First-principles data

At the TASK level, GaF3 in Fd-3m shows an excess of the minimum direct energy gap over Eg (DFT, TASK functional) of 0.16 eV.
According to r2SCAN+rVV10, AuCl in P4_2/ncm has a theoretical bandgap of 2.10 eV.
Experiment gives Sn2P2Se6 (Pc) a band gap of 2.0 eV (77 K). At the DD-RSH-CAM with spin-orbit coupling level, Sn2P2Se6 in Pc shows a theoretical bandgap of 2.00 eV.
According to r2SCAN+rVV10, from the Fermi surface, MoIn2S2 in P-3m1 has a ⟨ħω_p⟩ of 4.80 eV.